Computed values

PBE+D3(BJ) predicts that HfZrS4 in #164 ((0001) in-plane biaxial strain of +2.4%) has an electron band mass of 0.79 m₀. PET-OMat-S (machine-learned potential) gives SrCuNiAs2 in #119 ((110) in-plane biaxial strain of +1.5%) a strain energy per atom of 2.467 meV/atom and a half-trace of the in-plane stress tensor (compression negative) of 1.387 GPa. DFT-LDA predicts that Ru3Co in #65 (remark: doubtful) has an electronic DOS in a window of about ±0.2 eV centered on the Fermi energy of 1.734 states/eV per atom, a Fermi velocity averaged over the Fermi surface of 3.073 10⁵ m/s and a highest spin moment of any atom of 1.474 μB. DFT-LDA gives orthorhombic silicon diselenide an electron band mass of 0.54 m₀. GW (G₀W₀@PBE) predicts that CsPbI2Br in #123 has a calculated lowest direct bandgap of 1.983 eV. RPBE gives SnSb7 in #148 an electronic DOS in a window of about ±0.2 eV centered on the Fermi energy of 0.490 states/eV per atom. LAK predicts that CaTiB4C4 in #83 ((001) in-plane biaxial strain of -3%) has an electronic DOS in a window of about ±0.2 eV centered on the Fermi energy of 0.131 states/eV per atom. AM05 predicts that HfSiC2 in #156 (+2% strain applied along the [0001] axis) has a hole effective mass (harmonic mean over directions) of 0.611 m₀, a strain energy per atom of 2.420 meV/atom and a σ_uniaxial (tensile > 0) of 3.150 GPa. r2SCAN meta-GGA gives YGe3 in #63 ((001) in-plane biaxial strain of -3%) a lattice constant a of 3.904 Å, a b of 20.47 Å, a unit-cell edge length c of 3.976 Å, a mass density of 6.415 g/cm³, a ⟨d_NN⟩ of 2.587 Å and a shortest Ge nearest-neighbour distance of 2.443 Å. LAK predicts that CuCl in Fm-3m has a cell volume per atom of 17.7 Å³ per atom. In the lab, CuCl (P63mc) shows a volume of 21.25 Å³/atom (diffraction). r²SCAN+rVV10 gives 1T-NiTe2 in P-3m1 (-3% uniaxial strain along [0001]) (remark: doubtful) a strain energy per atom of 3.814 meV/atom. DFT (PBEsol) gives SiGe in I-4m2 a frequency of the lowest Γ-point optical mode (negative values denote imaginary frequencies) of 85.61 cm^-1. DFT-LDA predicts that PtZnSi2 in #164 has a mass density of 8.137 g/cm³, a ⟨d_NN⟩ of 2.468 Å, a lattice constant a of 3.867 Å, a unit-cell edge length c of 4.990 Å and a mean Si-site bond distance (CN = 6) of 2.564 Å. DFT (PBE) gives HgZnSe2 in P3m1 (P3m1 order with 38% unlike pairs) a cell volume per atom of 27.1 Å³ per atom. HSE06 hybrid DFT predicts that GaScN2 in #156 has a calculated lowest direct bandgap of 3.297 eV. GFN1-xTB (tight binding) gives boron nitride (BN) in #187 (optimized from the WC prototype) a calculated band-gap energy of 0.00 eV. As measured, BN (phase not stated) has a band gap of 5.9 eV (298 K). DFT-LDA gives O3-NaVS2 an electronic DOS in a window of about ±0.2 eV centered on the Fermi energy of 1.096 states/eV per atom, a Fermi velocity averaged over the Fermi surface of 0.814 10⁵ m/s, an electron spin polarization in an energy window around E_F of 96.50 % and a highest spin moment of any atom of 1.769 μB. DFT (PBE) predicts that CsAlSeTe in #69 has a cell volume per atom of 35.7 Å³ per atom. PET-OMat-S (machine-learned potential) gives ZrNbSi4 in #22 (remark: without LO-TO splitting) a maximum zone-center phonon frequency (no LO-TO splitting) of 392 cm^-1. DFT (PBE) predicts that GaAlNP in #25 has a cell volume per atom of 15.5 Å³ per atom. DFT (PBEsol) gives InGaAlN3 in #156 a hole effective mass (harmonic mean over directions) of 0.504 m₀. r²SCAN+D3(BJ) gives AgNO2 in Imm2 (-1.2% uniaxial strain along [100]) a cell volume per atom of 12.9 Å³ per atom. As measured, unstrained AgNO2 (Imm2) has a volume of 14.10 Å³/atom (diffraction). CHGNet 0.3.0 (machine-learned potential) gives Si3Ge3N8 in #6 ((001) in-plane biaxial strain of +0.5%) a cell volume per atom of 11.8 Å³ per atom. HSE06@PBE gives wurtzite beryllium telluride (-0.75% strain applied along the [11-20] axis) a calculated lowest direct bandgap of 3.556 eV. Experiment gives unstrained BeTe (zinc blende, F-43m) a smallest direct gap of 4.1 eV (300 K, optical reflection).